| Crystal | Symmetry | System | measured | Functional | Remark | Result |
|---|---|---|---|---|---|---|
| cubic SrTiO3 | Pm-3m | +0.8% uniaxial strain along [110] | unstrained SrTiO3 (Pm-3m): band gap = 3.2 eV (298 K) | GW (G0W0 from PBE) | - | calculated band gap 3.3 eV |
| Zn2SSe | Cm | - | - | HSE06@PBE | - | calculated band gap 2.8 eV |
| tetragonal TiPdZn2 | P4/mmm | +1.6% biaxial strain in the (100) plane | - | MACE-MPA-0 (machine-learned potential) | - | volume 15 Å³ per atom |
| HfZrSe4 | - | sheet, +2% biaxial strain in its plane | - | DFT (PBE) | - | ionization energy 5.7 eV |
| orthorhombic LaScAl2O6 | Imm2 | +4.5% biaxial strain in the (010) plane | - | DFT (PBEsol) | - | lattice constant a 5.529 Å; lattice constant b 7.170 Å; lattice constant c 5.451 Å; density 5.130 g/cm³; mean distance to the nearest neighbour 1.979 Å; shortest distance from Sc to its first shell of neighbours 2.150 Å |
| hexagonal Ga2TeSe | P63mc | - | GaTe0.5Se0.5 (alloy, monoclinic, C2/m): band gap = 1.8 eV (nanostructure, photoluminescence) | GW (G0W0 from PBE) | - | calculated band gap 1.1 eV |
| tetragonal Zr2GeSiS2 | P-4m2 | +0.8% biaxial strain in the (001) plane | - | DFT (PBEsol) | - | volume 17 Å³ per atom |
| tetragonal Hf2GeTiO8 | P-42m | - | - | DFT (PBEsol) | - | volume 10 Å³ per atom |
| Co2SiO4 | Fd-3m | - | Co2SiO4 (Pnma): volume = 10.56 Å³/atom (300 K, diffraction) | SevenNet-l3i5 (machine-learned potential) | - | volume 10 Å³ per atom |
| monoclinic Ge2CO6 | C2 | - | - | MACE-MPA-0 (machine-learned potential) | - | formation energy -1.5 eV per atom |
| rhombohedral MgCdSn2O6 | R3 | at 9 GPa | - | revPBE+D3(BJ) | - | calculated smallest direct gap 1.981 eV |
| cubic Li2CdPb | Fm-3m | - | - | DFT (PBE) | doubtful | mean Fermi velocity 10.62 10⁵ m/s |
| orthorhombic Ru3Ir | Pmm2 | - | - | LAK | - | formation energy -0.1 eV per atom |
| orthorhombic ZrSi3O8 | C222 | - | - | DFT (PBE) | doubtful: it includes the strain energy of another functional's geometry | formation energy -2.6 eV per atom |
| PtAgCuAl | Pmmm | +1% uniaxial strain along [010], other dimensions held | - | r2SCAN meta-GGA | - | density of states within about 0.2 eV of the Fermi level 0.343 states/eV per atom; mean Fermi velocity 7.748 10⁵ m/s; energy relative to the unstrained cell 0.929 meV/atom; uniaxial stress, positive in tension 2.219 GPa |
| VSnSe4 | - | sheet, -2% uniaxial strain in its plane, at right angles to a shortest lattice vector | - | r2SCAN meta-GGA | - | calculated band gap 0.0 eV |